Calculated properties

Experiment gives ScCuS2 (P3m1) a smallest direct gap of 2.3 eV (optical absorption). We ran HSEsol on the scandium copper sulfide ScCuS2 (P3m1, #156) and found that its computed smallest direct gap is 2.634 eV.
We ran DFT (PBEsol) on the barium sulfide Ba2S3 (I41md, #109) and found that its computed smallest direct gap is 1.496 eV.
Experimentally, bulk GaS (hexagonal, P63/mmc) has a smallest direct gap of 3.05 eV. When a sheet of beta-GaS (P63/mmc) (4 layers) is calculated with HSE06@PBE, the computed smallest direct gap is 2.728 eV.
When Ge2BiSbTe5 (Cm, #8) is calculated with HSEsol, the computed smallest direct gap is 0.375 eV.